First-principles data

tetragonal Hf2CuAs4 in P-4m2; r2SCAN meta-GGA; phonon-limited resistivity at 300 K: 14.8 μΩ cm
orthorhombic Hg5S3SeTe in Imm2; GGA-PBEsol (remark: metallic, and in good metals electrons carry most of the heat; the lattice part leaves out scattering by electrons, so may be too high); lowest optical phonon at the zone centre (negative if imaginary): 13.36 cm⁻¹; mean lattice thermal conductivity at 300 K: 0.525 W/(m K); mean lattice thermal conductivity at 300 K with a single isotope of each element: 0.527 W/(m K)
Zr2Ni2AlSb in I-42d; r2SCAN meta-GGA; highest zone-centre vibration of the computed cell: 328.5 cm⁻¹
rhombohedral CoIrSi4 in R-3m; GGA-PBEsol; bulk modulus: 187 GPa
orthorhombic Nb5Pt in Cmmm; WC; formation energy: -0.25 eV per atom
zirconium sulfocarbide MAX phase in P6_3/mmc; PET-OMat-S (machine-learned potential); volume: 15.5 Å³ per atom; vs measured: volume = 15.12 Å³/atom (diffraction)
hexagonal KAlSi in P6_3/mmc; GGA-PBEsol; elastic Debye temperature: 390.5 K
tetragonal LaHfCu2 in P4/mmm, using the LaHfRh2 cell parameters; HISS (remark: without LO-TO splitting); highest zone-center phonon: 166 cm⁻¹
monoclinic GaAlB2P4 in Pm; PET-OMat-S (machine-learned potential); elastic Debye temperature: 619.9 K
monoclinic Y2B2O4SeS in Cm; r2SCAN meta-GGA; electron effective mass: 1.21 electron masses
MoPt2-type VPt2, biaxially strained by -0.75% in the (010) plane; MEAM (force field) (remark: without LO-TO splitting); highest zone-center phonon: 254 cm⁻¹
tetragonal Zr5Ni3 in P4/mmm; GGA-PBEsol; bulk modulus: 130 GPa
SbAsO4 in I41md; PET-OMat-S (machine-learned potential); volume: 12.7 Å³ per atom; vs measured: SbAsO4 (P21/m): volume = 14.65 Å³/atom (diffraction)
CuAl6Si2 in P-62m; r2SCAN meta-GGA; volume: 15.5 Å³ per atom
tetragonal Cs2K2Mg4SbAs3 in I4mm, biaxially strained by -0.75% in the (001) plane; GGA-PBEsol (remark: without LO-TO splitting); highest zone-center phonon: 310 cm⁻¹
AlVO4 in F-43m; GGA-PBEsol; formation energy: -2.66 eV per atom